compound; symmetry; case; theory; remark; result; experiment
Zr₂NiGe(112̄) surface; P2₁/m, monoclinic; no spin; DFT-r2SCAN; -; specific surface energy 1.62 J/m2; -
α-SnSe; Pnma; -; DFT-HSE06; -; computed bandgap 0.94 eV; band gap = 0.99 eV (orthorhombic (GeS-type, Pnma), single crystal, 20 K, x-polarised optical absorption)
STPP; C2/c, monoclinic; -; DFT-r2SCAN; -; net magnetic moment μ 0.00 μ_B/atom; -
Ho₂Nb₃Si₄; P2₁/c, monoclinic; -; DFT-r2SCAN; -; average volume per atom 17.8 Å³/atom; -
Ti₄O₅(001) surface; I4/m, tetragonal; -; RPBE; -; ΔE_H (RPBE) -0.103 eV; -
MgPdZn₂; I4/mmm, tetragonal; -; r2SCAN+rVV10; -; average volume per atom 14.6 Å³/atom; -
Cu₃SbSe₄; I4̄2m, tetragonal; -; r2SCAN+rVV10; -; "density 5.84 g cm⁻³; ΔE vs. competing phases 1 meV/atom; cohesive energy 3.46 eV per atom; electronic density of states at the Fermi level N(E_F) 0.25 per eV per atom"; density = 6 g/cm³ (298 K, pycnometric)
CdGa₂Se₂S₂; C2, monoclinic; -; G0W0 with spin-orbit coupling; -; computed bandgap 3.12 eV; CdGa2Se2S2 (phase not stated): band gap = 2.67 eV (300 K, direct, absorption)
BiMg2VO6; Cmcm; -; r2SCANh; -; "computed E_g^dir 4.62 eV; density 5.11 g cm⁻³; ΔE vs. competing phases 5 meV/atom"; density = 5.093 g/cm³ (single crystal, calculated from X-ray cell, single-crystal X-ray diffraction)
ilmenite-type magnesium metastannate; -; substitutional rhodium on the tin site; r2SCAN, against HSE06's band edges; -; "donor level below the CBM 2.76 eV; acceptor level position above E_v 2.76 eV; depth ΔE of the deepest defect level from the closer of E_c and E_v 1.76 eV"; -
Ba₂CuO₃(001) surface; Immm, orthorhombic; -; DFT-r2SCAN; on (001), nearest to Ba and O; "energy barrier for H₂ dissociation from the molecularly adsorbed state (r²SCAN) 0.18 eV; r²SCAN transition state energy for dissociative chemisorption of H₂ 0.07 eV"; -
AuO; C2/m; interstitial O; the study of a defect (r2SCAN+rVV10, against HSE06's band edges); -; "defect formation energy E_f (E_F at midgap, most favorable chemical potentials) 1.75 eV; formation energy of the interstitial with the Fermi level at midgap, referenced to the pure element 1.46 eV"; -
Zr₃ZnN(010) surface; Cmcm, orthorhombic; -; DFT-r2SCAN; -; work function φ 3.91 eV; -
Ta₃MoS₈; Cm, monoclinic; -; r2SCAN+rVV10; -; net magnetic moment μ 0.00 μ_B/atom; -
AcFeN2; P4/nmm; -; r2SCAN+rVV10; -; average volume per atom 14.4 Å³/atom; -
PbBi11F36; C2; (10-1) surface; DFT-r2SCAN; -; specific surface energy 0.54 J/m2; -